Calculated properties

crystal  space group  system  method  calculated bandgap energy [eV]  experiment
Y-Sc-Al compound Y₃ScAl₄  P4/mmm  (110) face, 12.4 Å film  HSEsol  0.00  -
Y-Ni-Cu compound YNi₂Cu₄  I4/mmm  (101) face, 3.8 Å film  HSE12s+SOC  0.00  -
barium calcium silicide BaCaSi  Pnma  (010) face, 5.0 Å film  rMS-RPBEl  0.00  -
anatase HfO₂  I4₁/amd  -  r2SCAN  5.05  HfO2 (P21/c): band gap = 5.9 eV